According to strained cells' levels (r2SCAN, without spin-orbit coupling), trigonal Ca3Sb2 (calcium antimonide) [P-3m1] (temperature: 900, bands: hse06, carriers: holes, doping: 19) has a hole deformation potential Ξh of 3.8 eV.
At the DFT (r2SCAN) level, a (103) slab of tetragonal ScCu2Si2 (scandium copper silicide) [I4/mmm] shows a work function of 4.5 eV.
At the hybrid DFT (HSE06) level, tetragonal TiGeO4 [I-4] shows a magnetization M of 0.0 μB per atom.
At the DFT (r2SCAN) level, tetragonal Rb-K-Pt compound Rb4K4Pt [I4/m] (remark: the magnetic order is undecided) shows a magnetization M of 0.0 μB per atom.
According to DFT (r2SCAN), a (110) slab of cubic LiCoBeSi (lithium cobalt beryllium silicide) [F-43m] (spin-paired calculation) has a surface energy σ of 1.4 J/m2.
At the r2SCAN+rVV10 level, orthorhombic BaSnGePN5 [P2_12_12_1] shows a V/N of 14 Å³ per atom.
At the DFT (r2SCAN) level, monoclinic NaCaTiTaO6 [P2_1] shows a V/N of 11 Å³ per atom.
At the a learned potential, harmonic, on a structure that the potential relaxed and DFT didn't level, orthorhombic Rb2GeI2Cl2 [Cmcm] shows a lowest zone-center optical phonon frequency (MLIP, imaginary shown as negative) of 13 cm-1, an ω_max(Γ) (MLIP, no LO-TO splitting) of 203 cm-1, a minimum phonon frequency over cell-doubling q-points with a machine-learned interatomic potential (negative values denote imaginary frequencies) of 9 cm-1, a largest imaginary phonon frequency from a machine-learning potential (given as negative, 0 if none) of 0 cm-1, a maximum phonon frequency (machine-learning potential) of 301 cm-1 and a mean phonon frequency ⟨ω⟩ (MLIP) of 91 cm-1.
At the DFT (r2SCAN) level, orthorhombic Bi2SnS4 (bismuth tin sulfide) [Pnma] shows a modulus of rigidity of 10 GPa and an elastic modulus (E) of 26 GPa.
According to DFT (r2SCAN), the orthorhombic SiC(021) surface [Pnma] has a surface energy σ of 2.6 J/m2. As measured, SiC (phase not stated) has a mean surface energy of 2.8 J/m² (ceramic).
According to r2SCAN+rVV10, merenskyite (PdTe2) has a K0 of 63 GPa. Experiment gives it a bulk modulus of 59 GPa (trigonal layered CdI2-type, powder, 300 K, high-pressure XRD).
According to DFT (PBEsol), Sc2TiN3 [Immm] has a magnetization M of 0.0 μB per atom.